Simulation summary

At the r²SCAN+D3(BJ)-ATM level, Zn$_3$BiI$_3$ (No. 6) shows a volume of 35 Å³/atom.
At the PET-OMAD-S (machine-learned potential) level, RbKNaAs (No. 186) shows a volume of 34 Å³/atom.
According to HSE06, AgZr$_4$InC$_2$ (No. 187) has a lowest optical phonon at the zone centre (negative if imaginary) of 50.26 cm⁻¹.
According to r2SCAN, MgRhZn (No. 189) has a volume of 16 Å³/atom.
According to HSE06, Sr2YBiO6 (C2/m) has an electron effective mass of 0.50 m_e.
At the PBEsol level, In$_2$SnS (No. 122) ((001) in-plane biaxial strain of +0.75%) (remark: without LO-TO splitting) shows a highest zone-center phonon of 225 cm-1.
According to PET-MAD-S 1.6 (machine-learned potential), Mg2HfZrRh4 (P4/mmm) has a volume of 16 Å³/atom.
At the PBEsol level, Bi$_2$SO$_6$ (No. 68) shows a highest zone-centre vibration of the computed cell of 1096 cm⁻¹.
At the r²SCAN+D3(BJ) level, Ti2WNbRu4 (P4/mmm, no. 123) shows a formation energy of -0.4 eV/atom.
According to vdW-DF2, zinc-blende CdSe has a volume of 32 Å³/atom. Measurements on CdSe (P63mc) find a volume of 28.05 Å³/atom (diffraction).
According to r2SCAN, Y$_2$AlN$_3$ (No. 71) has a lattice constant a of 3.249 Å, a lattice constant b of 4.815 Å, a lattice constant c of 9.771 Å, a density of 5.362 g/cm³, a mean distance to the nearest neighbour of 2.231 Å and a mean distance from Al to its 6 nearest neighbours of 2.249 Å.
According to LDA, RbMgCl3 (Pm-3m) has a static dielectric constant of 9.
According to MACE-MPA-0 (machine-learned potential), Na$_2$LaO$_6$I (No. 148) has a shear modulus (Hill average) of 46.20 GPa, a Young's modulus (Hill average) of 115.3 GPa, an elastic constant C11 of 140.5 GPa, an elastic constant C12 of 44.36 GPa, an elastic constant C13 of 46.50 GPa and an elastic constant C33 of 129.9 GPa.
According to evGW0@r²SCAN, YZnSbO (P4/nmm) has a theoretical smallest direct gap of 1.325 eV.
According to SevenNet-l3i5 (machine-learned potential), YRh$_2$Zn$_3$ (No. 191) has a formation energy of -0.6 eV/atom.
According to r2SCAN, Ru$_3$Al$_2$Si (No. 123) (at the lattice parameters of Co$_3$Al$_2$Si) has a density of states within about 0.2 eV of the Fermi level of 0.446 states/eV per atom.
According to HLE17, ScInGa$_2$N$_4$ (No. 12) (at the lattice parameters of ScInAl$_2$N$_4$) has a theoretical band gap of 2.1 eV.
According to r2SCAN, YAlF6 (Fm-3m) (-3% biaxial strain in the (001) plane) has a volume of 15 Å³/atom.
According to HISS, SrRhSn (No. 129) has a density of states within about 0.2 eV of the Fermi level of 0.446 states/eV per atom.
According to vdW-DF2, ZnGa$_2$SnN$_4$ (No. 25) has a volume of 14 Å³/atom.
According to r²SCAN+SOC, Mg3ZrTi2Pd6 (Immm) has a theoretical band gap of 0.0 eV.
According to rev-vdW-DF2, MgZnCdSeTe$_2$ (No. 5) has a formation energy of -0.6 eV/atom.
At the PBEsol level, Ba$_2$S$_3$ (No. 36) shows a volume of 28 Å³/atom.
At the SCAN level, Ta$_4$Rh$_3$Au (No. 139) shows a density of states within about 0.4 eV of the Fermi level of 0.683 states/eV per atom.